We ran r2SCAN+rVV10 on hexagonal MoReTe₄ (P6̄m2, No. 187) (pressure: 2 GPa) and found that its calculated bandgap energy is 0.0 eV.
We ran GW (G0W0 from LDA) on 2H-elemental silicon ((0001) biaxial strain, ε = -1.5%) and found that its calculated bandgap energy is 1.0 eV. In experiments on unstrained Si (4-layer polytype, P63/mmc), the band gap is 1.2 eV (optical transmission).
When HfTiO4 (I-4m2) (at 5 GPa) is calculated with PBE+U+SOC, the calculated bandgap energy is 2.7 eV. Experimentally, HfTiO4 (orthorhombic, Pbcn) has an optical gap of 3.42 eV (film, as deposited, indirect allowed transition, XPS Hf:Ti 0.48:0.52, optical absorption).
We ran GW (G0W0 from PBE) on w-boron nitride (P6₃mc, No. 186) ((0001) biaxial strain, ε = +1%) and found that its calculated bandgap energy is 6.8 eV. Measurements on unstrained BN (hexagonal, P63/mmc) find a band gap of 6.4 eV (approximate).
We ran r2SCAN+D3(BJ) on trigonal ordered AlSe₀.₇₅S₀.₂₅ (P3m1, No. 156) (+3% equibiaxial strain in (0001), other strain components zero) and found that its calculated bandgap energy is 1.5 eV.
When NaHZnP2O7 (P-1) is calculated with HSE06@PBE, the calculated bandgap energy is 6.5 eV.
We ran GGA-PBEsol on trigonal ordered Cd₀.₅Zn₀.₅Se (P3m1, No. 156) and found that its calculated bandgap energy is 0.7 eV. Measurements on Cd0.5Zn0.5Se (alloy, F-43m) find a band gap of 2.1 eV (experimental value quoted from Adachi's 2009 compilation).
When an isolated sheet of CdSn₃O₄ (uniaxial ΔL/L0 = +1% along the in-plane direction orthogonal to a shortest lattice vector) is calculated with GLLB-SC, the calculated bandgap energy is 3.6 eV.
We ran LDA on monoclinic ordered Ga₀.₂₅Al₀.₇₅N (Cm, No. 8) and found that its calculated bandgap energy is 3.6 eV. Measurements on Ga0.25Al0.75N (alloy, wurtzite, P63mc) find a band gap of 5.25 eV (film, 300 K, deep-UV photoluminescence).
We ran r²SCAN on cubic AgRu₃ (Pm3̄m, No. 221) (at the lattice parameters of Ru₃Rh) and found that its calculated bandgap energy is 0.0 eV.
We ran r²SCAN on rhombohedral PtCu₆ (R3̄m, No. 166) (pressure: 5 GPa) and found that its calculated bandgap energy is 0.0 eV.
When tetragonal Fe₂Ru₂Ni (I4mm, No. 107) is calculated with GGA-PBEsol, the calculated bandgap energy is 0.0 eV.
We ran HSE on cubic SrBaTi₂O₆ (Fm3̄m, No. 225) and found that its calculated bandgap energy is 3.3 eV. In experiments on Ba0.5Sr0.5TiO3 (alloy, Pm-3m), the optical gap is 3.05 eV (film, spin-coated at 5500 rpm on Si, annealed at 850 C, Tauc plot from reflectance).
We ran LDA on SnHfSiO6 (P2) (-3% uniaxial strain along [010]) and found that its calculated bandgap energy is 3.5 eV.
We ran GGA-PBE on hexagonal Zr₃Si₃P₈ (P6̄, No. 174) (pressure: 15 GPa) and found that its calculated bandgap energy is 0.0 eV.
When tetragonal vanadium digermanide (VGe₂) (I4/mmm, No. 139) (pressure: 3 GPa) is calculated with WC+SOC, the calculated bandgap energy is 0.0 eV.
We ran GGA-PBEsol on InGaAsSb (R3m) (-1% uniaxial strain along [0001]) and found that its calculated bandgap energy is 0.0 eV.
When hexagonal V₃As₂Se₃ (P6̄2m, No. 189) is calculated with GGA-PBE, the calculated bandgap energy is 0.0 eV.
We ran r²SCAN on AlNbO4 (Pbcn) and found that its calculated bandgap energy is 3.2 eV.
We ran HSE on tetragonal potassium chloropalladite (K₂PdCl₄) (P4/mmm, No. 123) ((100) biaxial strain, ε = +1.2%) and found that its calculated bandgap energy is 2.7 eV. Experiment gives unstrained K2PdCl4 (P4/mmm) an optical gap of 1.83 eV (single crystal, 8 K, optical absorption).
When rhombohedral InGaAl₃As₅ (R3m, No. 160) (+1.5% equibiaxial strain in (0001), other strain components zero) is calculated with HSEsol, the calculated bandgap energy is 0.9 eV.
When karrooite (magnesium dititanate) (Cmcm, No. 63) (+6.75% [010]/[001] shear strain) is calculated with GGA-PBEsol, the calculated bandgap energy is 2.8 eV. As measured, unstrained MgTi2O5 (pseudobrookite, Cmcm) has a band gap of 3.4 eV.
We ran GW (G0W0 from PBE) on CuAu-ordered In₀.₅Ga₀.₅P (P4̄m2, No. 115) (+2% equibiaxial strain in (001), other strain components zero) and found that its calculated bandgap energy is 1.1 eV. In experiments on unstrained In0.5Ga0.5P (phase not stated), the band gap is 1.86 eV (lattice-matched to GaAs; varies with ordering).
We ran PBE0@PBE on cubic ordered In₀.₇₅Ga₀.₂₅P (P4̄3m, No. 215) (-3.6% [110] uniaxial strain, lateral dimensions fixed) and found that its calculated bandgap energy is 2.3 eV. Measurements on In0.75Ga0.25P (P63mc) find a band gap of 1.6 eV (nanostructure, 10 K, photoluminescence assigned to band-to-band emission).
When Pb2BiNbO6 (Pmm2) is calculated with r²SCAN, the calculated bandgap energy is 1.6 eV.
When cubic HfO2 (Fm-3m) is calculated with PBE+SOC, the calculated bandgap energy is 3.8 eV. In the lab, HfO2 (phase not stated) shows a band gap of 5.55 eV.
When trigonal ordered Cd₀.₃₇₅Zn₀.₆₂₅S (P3m1, No. 156) (uniaxial [11̄00] strain of +3%) is calculated with GGA-PBEsol, the calculated bandgap energy is 1.2 eV.
We ran HSE on PbMgSSe (P4/mmm) and found that its calculated bandgap energy is 0.0 eV.
We ran PBE+D2 on wurtzite aluminium arsenide ((0001) biaxial strain, ε = -1.5%) and found that its calculated bandgap energy is 1.6 eV. Experimentally, unstrained AlAs (cubic, F-43m) has a band gap of 2.16 eV (indirect).
When cubic Cu₄Zn₄AsP₃ (P4̄3m, No. 215) is calculated with LDA, the calculated bandgap energy is 0.0 eV.
When hexagonal TiTaS₄ (P6̄m2, No. 187) is calculated with PBE+D3(BJ), the calculated bandgap energy is 0.0 eV.
When tetragonal NaLaZr₂O₆ (P4/mmm, No. 123) is calculated with PBEsol+U, the calculated bandgap energy is 3.0 eV.